| compound | space group | case | measured | functional | remark | result |
|---|---|---|---|---|---|---|
| C$_{20}$H$_{20}$S$_2$ | P$\bar{1}$ | at 2 GPa | - | r2SCAN+D3(BJ) | doubtful | hole eff. mass (directional harmonic avg.) 2.031 m₀ |
| Na$_3$AsS$_4$ | Pmn2$_1$ | - | - | r2SCAN | doubtful | electron effective mass m* 0.75 m₀ |
| VFeO$_4$ | Cmmm | - | VFeO4 (P2/c): bulk modulus 174 GPa (high-pressure powder XRD) | PET-OMat-S (machine-learned potential) | - | incompressibility 172 GPa |
| Zn$_2$HgMg$_2$Te$_5$ | I$\bar{4}$m2 | - | - | HSE06 | - | calculated band-gap energy 1.8 eV |